Simulation summary

α-SrGeP2O8, neutral P vacancy, 48-site supercell
functional: hybrid DFT (HSE06)
calculated largest energy gap near the Fermi level: 2.683 eV
calculated E_LUMO − E_HOMO: 2.325 eV
net μ_spin per cell: 1 μB
largest local magnetic moment (spin contribution): 0.794 μB

CaB2GeO6 (#148), substitutional Pb impurity at the Ge site, 1 of 4 replaced
functional: DD-r2SCANH
calculated largest energy gap near the Fermi level: 6.626 eV
calculated E_LUMO − E_HOMO: 6.626 eV

ZrVAt6 (#162), neutral Zr self-interstitial, 24-site supercell
functional: HSE06+D3(BJ)
remark: doubtful
calculated largest energy gap near the Fermi level: 0.821 eV

alpha-K3NiO2, neutral H in an interstitial position, 24-site supercell
functional: sX-LDA
remark: doubtful
calculated largest energy gap near the Fermi level: 1.297 eV

HAlSO5 (C2/c), neutral Al vacancy, 32-atom cell
functional: DFT (PBEsol)
calculated largest energy gap near the Fermi level: 5.655 eV
calculated E_LUMO − E_HOMO: 0.000 eV

Cs2TlRhCl6 (Fm-3m)
functional: SOGGA11-X
calculated largest energy gap near the Fermi level: 5.765 eV
calculated E_LUMO − E_HOMO: 5.765 eV

two-layer pseudowollastonite (CaSiO3), substitutional Ta impurity at the Ca site (site 2 of 2), 1 of 6 replaced
functional: r2SCANh
calculated largest energy gap near the Fermi level: 4.558 eV
calculated E_LUMO − E_HOMO: 1.261 eV
net μ_spin per cell: 3 μB
largest local magnetic moment (spin contribution): 1.959 μB

ε-InSe (P-6m2)
functional: GAM
calculated largest energy gap near the Fermi level: 0.531 eV
calculated E_LUMO − E_HOMO: 0.531 eV
measured: band gap = 1.31 eV (4 K, near-band-edge photoluminescence peak)

Ga3Al2P2As3 (#8), substitutional N impurity at the P site (site 1 of 2), 1 of 6 replaced
functional: DD-RSH-CAM
calculated largest energy gap near the Fermi level: 1.748 eV
calculated E_LUMO − E_HOMO: 1.748 eV

Cu2ZnGeS3Te (#8), substitutional Mn impurity at the Cu site, 1 of 8 replaced
functional: DD-RSH-CAM
remark: doubtful: the moment doesn't fit the electron count, so bands are partly filled on this k-mesh
calculated largest energy gap near the Fermi level: 0.869 eV
calculated E_LUMO − E_HOMO: 0.000 eV
net μ_spin per cell: 4.75 μB
largest local magnetic moment (spin contribution): 4.515 μB

Cd3Zn2S4Te (#44), neutral Zn vacancy (next to 2 S and 2 Te), 30-site supercell
functional: DFT (PBEsol)
calculated largest energy gap near the Fermi level: 0.380 eV
calculated E_LUMO − E_HOMO: 0.380 eV

GeO, substitutional P impurity at the O site in a sheet, 1 of 16 replaced
functional: hybrid DFT (HSE06)
calculated largest energy gap near the Fermi level: 2.555 eV
calculated E_LUMO − E_HOMO: 0.000 eV